CsCl-type CoTi; DFT-PBE (remark: without LO-TO splitting); top zone-centre optical mode: 229 cm⁻¹
GeO6Si2 (C2), +4.5% shear strain between [010] and [100]; DFT-PBEsol (remark: without LO-TO splitting); top zone-centre optical mode: 1091 cm⁻¹
Al2CoTa (P4/mmm); PET-OMat-S (machine-learned potential) (remark: without LO-TO splitting); top zone-centre optical mode: 385 cm⁻¹
Ga2InB3N6 (P3m1); PET-OMat-S (machine-learned potential) (remark: without LO-TO splitting); top zone-centre optical mode: 1210 cm⁻¹
θ-TaN (P-6m2); DFT-PBE (remark: without LO-TO splitting); top zone-centre optical mode: 528 cm⁻¹
orthorhombic tridymite (O2Si) (C2221); DFT-PBE (remark: without LO-TO splitting); top zone-centre optical mode: 1220 cm⁻¹; vs lab value: O2Si (rutile (stishovite), P42/mnm): highest zone-centre phonon 967 cm⁻¹ (Raman scattering)
monoclinic Ga2S3; PBE+D3 (remark: without LO-TO splitting); top zone-centre optical mode: 389 cm⁻¹; vs lab value: highest zone-centre phonon 407 cm⁻¹ (powder, Raman scattering)
WC-type NNb, -0.8% biaxial strain in the (0001) plane; MACE-MPA-0 (machine-learned potential) (remark: without LO-TO splitting); top zone-centre optical mode: 562 cm⁻¹
N3Sc2Y (Immm), -0.5% uniaxial strain along [100]; DFT-r2SCAN (remark: without LO-TO splitting); top zone-centre optical mode: 560 cm⁻¹
rock-salt MgS (Fm-3m), +2.25% biaxial strain in the (111) plane; DFT-PBEsol (remark: without LO-TO splitting); top zone-centre optical mode: 222 cm⁻¹; vs lab value: unstrained MgS (Fm-3m): highest zone-centre phonon 240 cm⁻¹ (infrared spectroscopy)
Ba3HfO9Ti2 (P4/mmm); SevenNet-l3i5 (machine-learned potential) (remark: without LO-TO splitting); top zone-centre optical mode: 661 cm⁻¹
cubic BaO3Zr, at 6 GPa; PET-OMat-S (machine-learned potential) (remark: without LO-TO splitting); top zone-centre optical mode: 513 cm⁻¹; vs lab value: BaO3Zr (cubic perovskite, Pm-3m) at ambient pressure: highest zone-centre phonon 516 cm⁻¹ (single crystal, infrared reflectivity with Kramers-Kronig analysis)
AsBrNaY (P4/mmm), -3% biaxial strain in the (001) plane; CHGNet 0.3.0 (machine-learned potential) (remark: without LO-TO splitting); top zone-centre optical mode: 174 cm⁻¹
GaSe, 2D slab; PET-OMAD-S (machine-learned potential) (remark: without LO-TO splitting); top zone-centre optical mode: 298 cm⁻¹
MnNiS2 (R-3m); MACE-MPA-0 (machine-learned potential) (remark: without LO-TO splitting); top zone-centre optical mode: 243 cm⁻¹
ordered W0.5Mo0.5Te2 (P-6m2); r2SCAN+rVV10 (remark: without LO-TO splitting); top zone-centre optical mode: 292 cm⁻¹